DFT results

CaMgCo₄S₈ (F4̄3m) by PET-OMat-S (machine-learned potential) => mean atomic volume 17.7 Å^3/atom
In₂GaAlN₄ (P3m1) by CHGNet 0.3.0 (machine-learned potential) => mean atomic volume 13.5 Å^3/atom
ZrNCl (R-3m) by PBE+D3(BJ) => mean atomic volume 17.2 Å^3/atom; vs experimental value: volume = 17.29 Å³/atom (diffraction)
rock-salt manganese monoxide by DFT-PBE (remark: not the ground state) => mean atomic volume 11.0 Å^3/atom; vs experimental value: volume = 10.98 Å³/atom (diffraction)
γ-germanium(IV) nitride by PET-MAD-S 1.6 (machine-learned potential) => mean atomic volume 9.9 Å^3/atom
IrPtGe2 (Pmn21) by DFT-PBEsol => mean atomic volume 15.7 Å^3/atom
Zn₄S₃Se (Cm) by Stillinger-Weber (force field) => mean atomic volume 20.7 Å^3/atom
MgCdO2 (P4/mmm) by DFT (r2SCAN) => mean atomic volume 11.6 Å^3/atom
indium monotelluride (P6₃/mmc) by r²SCAN+D3(BJ) => mean atomic volume 36.1 Å^3/atom; vs experimental value: InTe (Fm-3m): volume = 29.22 Å³/atom (diffraction)
L12 LuPd₃ by PET-MAD-S 1.6 (machine-learned potential) => mean atomic volume 16.6 Å^3/atom; vs experimental value: volume = 16.35 Å³/atom (diffraction)
CaBe2Ge2 (P4/nmm) by DFT-PBEsol => mean atomic volume 15.7 Å^3/atom; vs experimental value: volume = 16.03 Å³/atom (diffraction)
disilicon carbide (C222₁) by GFN1-xTB (tight binding) => mean atomic volume 13.5 Å^3/atom
NaCl-type cesium hydride by DFT-PBEsol => mean atomic volume 30.5 Å^3/atom; vs experimental value: volume = 32.40 Å³/atom (diffraction)
BiSbSeTe₂ (Pm) by DFT (LDA) => mean atomic volume 30.3 Å^3/atom
potassium bisulfide (P2₁/m) by MACE-MPA-0 (machine-learned potential) => mean atomic volume 24.2 Å^3/atom
Cd2TiSnO6 (R3) by DFT (LDA) => mean atomic volume 12.1 Å^3/atom
PdNiGeSi (Pmn21) by PET-OMat-S (machine-learned potential) => mean atomic volume 14.4 Å^3/atom
FeRu (Fd3̄m) by PET-OMat-S (machine-learned potential) (remark: not the ground state) => mean atomic volume 12.9 Å^3/atom
TaNb2CN2 (Imm2) by DFT (r2SCAN) => mean atomic volume 11.0 Å^3/atom
Al₂AsSb (P3m1) by DFT (LDA) => mean atomic volume 25.3 Å^3/atom
rutile SnO2 (P42/mnm) by DFT-PBEsol => mean atomic volume 12.2 Å^3/atom; vs experimental value: volume = 11.91 Å³/atom (diffraction)
NbWO₄ (F222) by revPBE => mean atomic volume 11.7 Å^3/atom
α-quartz germanium oxide (P3₂21) by DFT (r2SCAN) => mean atomic volume 13.6 Å^3/atom; vs experimental value: volume = 13.53 Å³/atom (diffraction)
Bi₂InSbTe₃Se₃ (Cm) by PET-OMat-S+D3(BJ) (machine-learned potential) => mean atomic volume 29.7 Å^3/atom